K₂SiAs₂ (Ibam), Se substituting for As, on 1 of 12 sublattice sites by r2SCAN+D3(BJ)-ATM -> calculated largest E_g near the Fermi energy 0.636 eV, calculated highest occupied to lowest unoccupied eigenvalue gap 0.490 eV
langasite Ba₃Fe₃Si₂NbO₁₄ by HSE06 hybrid DFT (remark: not the ground state) -> calculated largest E_g near the Fermi energy 3.646 eV, calculated highest occupied to lowest unoccupied eigenvalue gap 3.646 eV, maximum atom-resolved spin moment 3.995 μ_B; vs measured: ordered moment = 4.04 μB (for Fe, 1.5 K, neutron powder diffraction)
Pb₆Cd₂SeTe₇ (Pm), neutral antisite Te on the Pb sublattice (site 5 of 6), cell size N_atoms = 32 by DD-RSH-CAM -> calculated largest E_g near the Fermi energy 0.696 eV, calculated highest occupied to lowest unoccupied eigenvalue gap 0.696 eV
CaIn₂SnO₆ (R3), neutral F interstitial defect, cell size N_atoms = 30 by DD-r2SCANH -> calculated largest E_g near the Fermi energy 2.754 eV, total magnetization of the cell 1 μ_B, maximum atom-resolved spin moment 0.255 μ_B